TaMoN (P4/nmm) | TPSS | volume: 12.4 Å³ per atom; vs experiment: volume 12.34 Å³/atom (diffraction)
A-type La2O3, +0.8% biaxial strain in the (10-10) plane | DFT (PBEsol) | volume: 16.1 Å³ per atom; vs experiment: unstrained La2O3 (Ia-3): volume 18.62 Å³/atom (diffraction)
LT-ZrMo2O8, -0.8% biaxial strain in the (001) plane | DFT (PBEsol) | volume: 17.8 Å³ per atom; vs experiment: unstrained ZrMo2O8 (Pmn21): volume 17.87 Å³/atom (diffraction)
Cu2HgGeS2Te2 (C2), +1% biaxial strain in the (010) plane | PET-OMat-S (machine-learned potential) | volume: 24.8 Å³ per atom
HfZr2VN4 (P2/m) | DFT (PBEsol) | volume: 11.0 Å³ per atom
TaRhNi4 (F-43m), +1.5% biaxial strain in the (001) plane | r2SCAN meta-GGA | volume: 12.1 Å³ per atom
PdRuF6 (R-3), -1% biaxial strain in the (0001) plane | DFT (PBEsol) | volume: 12.7 Å³ per atom
RbCdIrBr4Cl2 (C2), +1.2% biaxial strain in the (100) plane | DFT (PBEsol) | volume: 32.5 Å³ per atom